First-principles data

| Formula | Space group | System | observed | Functional | Remark | Result |
|---|---|---|---|---|---|---|
| Rb$_{2}$ThPbS$_{4}$ | No. 10 | - | - | MS0 | - | ΔH$_{f}$ -1.50 eV per atom |
| ordered GaTe$_{0.125}$Se$_{0.875}$ | No. 156 | -0.75% strain applied along the [11$\bar{2}$0] axis | - | r²SCAN+D3(BJ) | without LO-TO splitting | highest Γ-point phonon frequency 308 cm⁻¹ |
| V$_{2}$S$_{5}$ (vanadium(V) sulfide) | No. 11 | - | - | LDA | - | calculated E$_{gap}$ 0.00 eV |
| Mg$_{2}$TiO$_{4}$ (dimagnesium titanate) | No. 12 | lattice parameters set to Mg$_{2}$HfO$_{4}$ values | - | HSE06 | - | calculated E$_{gap}$ 4.21 eV |
| Ge$_{3}$S$_{4}$Te$_{2}$ | No. 164 | - | - | rVV10 | - | electronic DOS in a window of about ±0.2 eV centered on the Fermi energy 0.453 states/eV per atom |
| Mg$_{3}$Ir$_{2}$RuIn$_{3}$ | No. 189 | - | - | r²SCAN+SOC | - | electronic DOS in a window of about ±0.2 eV centered on the Fermi energy 0.623 states/eV per atom |
| Sb$_{2}$SnSe$_{5}$ | No. 1 | - | - | r²SCAN+D3(BJ) | without LO-TO splitting | highest Γ-point phonon frequency 247 cm⁻¹ |
| half-Heusler LiCdP | - | - | - | r2SCAN | - | average volume per atom 18.9 Å³ per atom |
| Ga$_{4}$BP$_{4}$Sb | No. 160 | P = 9 GPa | - | r2SCAN | - | electronic DOS in a window of about ±0.2 eV centered on the Fermi energy 0.105 states/eV per atom |
| Ga$_{2}$Sb | No. 194 | +2.4% strain applied along the [0001] axis | - | SCAN | - | average volume per atom 21.7 Å³ per atom |
| thortveitite (scandium pyrosilicate) | No. 12 | - | volume = 11.47 Å³/atom (diffraction) | MS1 | - | average volume per atom 11.7 Å³ per atom |
| rock-salt stannous selenide | - | +2.4% strain applied along the [110] axis | - | LDA | doubtful; without LO-TO splitting | highest Γ-point phonon frequency 46 cm⁻¹ |
| PSF$_{3}$ (trifluorophosphine sulfide) | No. 31 | - | - | PBEsol+D3 | - | calculated E$_{g}$^dir 4.256 eV |
| L12 Pt3Ag | Pm-3m | - | - | HSE06 | - | min. optical phonon freq. at Γ (imag. as negative) 125.2 cm⁻¹ |
| SnBi$_{2}$Se$_{2}$Te$_{2}$ | No. 160 | ε$_{biax}$ = -0.8% in the (0001) plane | - | rVV10 | - | average volume per atom 32.4 Å³ per atom |
| Zr2TaNbO8F2 | P2 | +2.25% biaxial strain in the (001) plane | - | PBEsol | - | min. optical phonon freq. at Γ (imag. as negative) 98.41 cm⁻¹ |